First-principles data

Task: estimate the HSE06 result for KVO₃ in Pbcm, orthorhombic.
Answer: theoretical minimum direct band gap 4.82 eV, ρ 2.81 g/cc and signed distance to the hull of all other phases (positive above) 6 meV/atom
When it is measured, the band gap is 3.1 eV (powder, 295 K, diffuse reflectance) and the density is 2.9 g/cm³ (orthorhombic, directly measured).

Q: What does HSE06 give for half-Heusler YNiSb?
A: The theoretical minimum direct band gap is 1.54 eV.

Q: What does HSE06 give for KLa₅Te₈ in I-4, tetragonal?
A: The theoretical minimum direct band gap is 1.84 eV, the ρ is 6.31 g/cc and the signed distance to the hull of all other phases (positive above) is 9 meV/atom.

Q: What does HSE06 give for CdAlSbTe in R3m, rhombohedral?
A: The theoretical minimum direct band gap is 1.70 eV, the ρ is 5.05 g/cc and the signed distance to the hull of all other phases (positive above) is 21 meV/atom.

Q: What does HSE06 give for CuPt-ordered GaAlAs₂?
A: The theoretical minimum direct band gap is 1.72 eV and the theoretical band gap in the presence of spin-orbit coupling is 1.61 eV.

Task: estimate the r2SCANh result for Ba₃TeO₆ in R-3, rhombohedral.
Answer: theoretical minimum direct band gap 5.42 eV, theoretical band gap in the presence of spin-orbit coupling 5.19 eV, ρ 6.22 g/cc and signed distance to the hull of all other phases (positive above) 17 meV/atom

Q: What does HSE06 give for Suzuki-phase Na₆MgBr₈?
A: The theoretical minimum direct band gap is 5.42 eV, the ρ is 3.14 g/cc and the signed distance to the hull of all other phases (positive above) is -3 meV/atom.

Task: estimate the HSE06 result for 2H-WTe₂ in P6₃/mmc, hexagonal.
Answer: theoretical minimum direct band gap 1.40 eV and theoretical band gap in the presence of spin-orbit coupling 0.90 eV
In the lab, WTe2 (1T', 6-layer polytype) shows a band gap of 0.06 eV (quantum spin Hall monolayer on bilayer graphene/6H-SiC, ARPES).

Q: What does HSE06 give for margarosanite (Ca₂PbSi₃O₉)?
A: The theoretical minimum direct band gap is 5.78 eV.

Task: estimate the HSE06 result for Cd₂Zn₂TeSe₃ in C2, monoclinic.
Answer: theoretical minimum direct band gap 1.78 eV and theoretical band gap in the presence of spin-orbit coupling 1.61 eV

Q: What does r2SCAN+U give for ScCrO₃ in R3c, rhombohedral?
A: The theoretical minimum direct band gap is 3.15 eV.

Q: What does HSE06 give for BaAg₂GeS₄ in I-42m, tetragonal?
A: The theoretical minimum direct band gap is 2.08 eV.

Q: What does HSE06 give for stannite Cu₂HgGeTe₄ in I-42m, tetragonal?
A: The theoretical minimum direct band gap is 0.42 eV and the theoretical band gap in the presence of spin-orbit coupling is 0.13 eV.

Q: What does HSE06 give for CaTi₂SnO₆ in Pmc2₁, orthorhombic?
A: The theoretical minimum direct band gap is 2.80 eV, the ρ is 4.89 g/cc and the signed distance to the hull of all other phases (positive above) is 88 meV/atom.

Q: What does r2SCAN+rVV10 give for CuInSnSe4 in I-4?
A: The theoretical minimum direct band gap is 0.61 eV.

Q: What does HSE06 give for Cu₃TaTe₂Se₂ in Cmm2, orthorhombic?
A: The theoretical minimum direct band gap is 2.37 eV.